DFT results

Pb15Tm8SnSb8O48 (P1, no. 1) | r2SCANh | mean atomic volume 14.1 Å³ per atom
Zn32O16SeS15 (I-4, no. 82) | r2SCANh | mean atomic volume 15.2 Å³ per atom
SnNb(PO4)3 (R3c, no. 161) | r2SCANh | mean atomic volume 14.3 Å³ per atom
SbSi3Te6 (P21/m, no. 11) | r2SCAN+rVV10 | mean atomic volume 28.5 Å³ per atom
α-LiGaO2 (R-3m) | r2SCAN | mean atomic volume 8.8 Å³ per atom; vs measured: LiGaO2 (Pna21): volume 10.75 Å³/atom (diffraction)
Ca3TeO6 (R-3, no. 148) | r2SCAN+rVV10 | mean atomic volume 13.9 Å³ per atom
PbTa2O6 (Pnma, no. 62) | r2SCAN | mean atomic volume 13.4 Å³ per atom
IrPt8Ga7Sn8 (F-43m, no. 216) | r2SCAN | mean atomic volume 19.9 Å³ per atom
KPt6TlB2 (P6/mmm, no. 191) | r2SCAN+rVV10 | mean atomic volume 15.4 Å³ per atom
Cs3AuGe4 (Pmmn, no. 59) | r2SCAN+rVV10 | mean atomic volume 35.5 Å³ per atom; vs measured: volume 35.69 Å³/atom (diffraction)
LiCu7Ga8O16 (P1, no. 1) | r2SCAN | mean atomic volume 11.7 Å³ per atom
Mg4Sb2O9 (P-3c1) | r2SCAN | mean atomic volume 10.7 Å³ per atom
Th2NiRu (P21/m, no. 11) | r2SCAN | mean atomic volume 22.1 Å³ per atom
AlSb24As7S48 (Cm, no. 8) | r2SCAN+D4 | mean atomic volume 24.6 Å³ per atom
Ca16Ge15SiN32 (I-4) | r2SCANh | mean atomic volume 13.0 Å³ per atom
CaGeF6 (R-3, no. 148) | r2SCAN | mean atomic volume 14.3 Å³ per atom